Crystal	Symmetry	Case	Theory	Remark	Computed E_gap [eV]	lab value
CdTlAsS3	Cmce	-	hybrid DFT (HSE06)	-	2.39	-
HgCuCl3	C222_1	-	r2SCAN+rVV10	-	0.10	-
AcCu	Pnma	-	DFT (r2SCAN)	-	0.00	-
Nb2Ba5O10	C222_1	-	hybrid DFT (HSE06)	-	4.28	-
Mo6LiS8	P1	-	DFT (r2SCAN)	-	0.00	Mo6LiS8 (R-3): band gap 0 eV (a metal, no gap)
GaLaCs2S4	C2	-	hybrid DFT (HSE06)	-	3.47	-
half-Heusler CoHfSb	-	-	r2SCAN+rVV10	-	1.30	-
Pt2O3F2	C2/c	-	hybrid DFT (HSE06)	-	1.21	-
2H-NbLiS2	-	-	hybrid DFT (HSE06)	-	1.25	-
Li7Mg2Ga7O16	Pc	-	hybrid DFT (HSE06)	-	5.07	-
ordered GeSe0.5S0.5	P2_1/m	-	hybrid DFT (HSE06)	-	1.54	GeSe0.5S0.5 (alloy, Pnma): band gap 1.38 eV (polarised absorption and photoreflectance)
PrRbSe2	R-3m	-	r2SCAN+rVV10	4f levels left out	2.20	-
HfCaN2	R-3m	-	hybrid DFT (HSE06)	-	1.46	-
Zr3Cd2Te8	R-3m	no spin	r2SCAN+rVV10	-	0.00	-
Ta3Ge4Si2	C222	-	DFT (r2SCAN)	-	0.00	-
Ag2ZnI4 (silver tetraiodozincate)	Fd-3m	-	hybrid DFT (HSE06)	-	2.19	-